First-principles data

DFT (LDA) gives the (10-10) surface of Ti2SnO6 (P-31m) (13.0 Å film) a calculated direct gap E_g,dir of 1.820 eV.

r²SCAN+D4 gives a (11-20) slab of InAuSb2 (P3m1, no. 156) (6.4-Å-thick slab) (remark: doubtful: the gap is so narrow that the bands may be crossed or inverted) a calculated direct gap E_g,dir of 0.156 eV.

HISS predicts that a (100) slab of famatinite-type In0.25Ga0.75N (4.6-Å-thick slab) has a calculated direct gap E_g,dir of 1.667 eV. Measurements on In0.25Ga0.75N (alloy, wurtzite, P63mc) find a band gap of 2.71 eV (film, spectroscopic ellipsometry).

hybrid DFT (HSE06) gives a (11-20) slab of ordered GaP0.4Sb0.6 (R3m, no. 160) (4.1-Å-thick slab) a calculated direct gap E_g,dir of 2.203 eV. When GaP0.4Sb0.6 (alloy, zinc blende, F-43m) is measured, the band gap is 1.04 eV (film, 300 K, spectroscopic ellipsometry).

vdW-DF2 gives a (010) slab of InBNP (Cm, no. 8) (7.5-Å-thick slab) a calculated direct gap E_g,dir of 0.430 eV.

hybrid DFT (HSE06) gives a (100) slab of NaSr3Sb2H (Immm, no. 71) (9.4-Å-thick slab) a calculated direct gap E_g,dir of 0.595 eV.

hybrid DFT (HSE06) gives a (11-20) slab of LiLuTe2 (R-3m, no. 166) (18.9-Å-thick slab) a calculated direct gap E_g,dir of 1.829 eV.

DFT (r2SCAN) gives a (010) slab of Bi3AsSe3 (P21/m, no. 11) (10.5-Å-thick slab) a calculated direct gap E_g,dir of 0.381 eV.

DFT (r2SCAN) gives the (11-20) surface of Lu2O2Se (P-3m1) (3.7 Å film) a calculated direct gap E_g,dir of 2.579 eV.

SG4 gives a (11-20) slab of ordered Cs0.2Rb0.8I (R-3m, no. 166) (7.8-Å-thick slab) a calculated direct gap E_g,dir of 3.311 eV.

r²SCAN+SOC gives a (001) slab of Rb2MoO2S2 (C2/c, no. 15) (4.2-Å-thick slab) a calculated direct gap E_g,dir of 2.934 eV.

r²SCAN+D3(BJ) predicts that a two-dimensional (2D) nanosheet of ScInS3 (P21/m, no. 11) (layer number N = 1) has a calculated direct gap E_g,dir of 2.410 eV.

optB88-vdW gives Ca2BN2Cl (Pnma, no. 62) a calculated direct gap E_g,dir of 3.515 eV. As measured, it has a band gap of 3.99 eV (powder, diffuse reflectance).

hybrid DFT (HSE06) predicts that a (010) slab of In3AlN3P (Cm, no. 8) (10.7-Å-thick slab) has a calculated direct gap E_g,dir of 1.080 eV.

HISS predicts that Bi2Se2Te (R3m, no. 160) has a calculated direct gap E_g,dir of 0.965 eV and a directionally averaged hole effective mass (harmonic mean) of 0.293 m0. As measured, Bi2Se2Te (alloy, R-3m) has a band gap of 0.25 eV (ARPES at 10-80 K).

GW (G₀W₀@r²SCAN) gives the (110) surface of half-Heusler VRuSb (F-43m) (8.4 Å film) a calculated direct gap E_g,dir of 0.389 eV.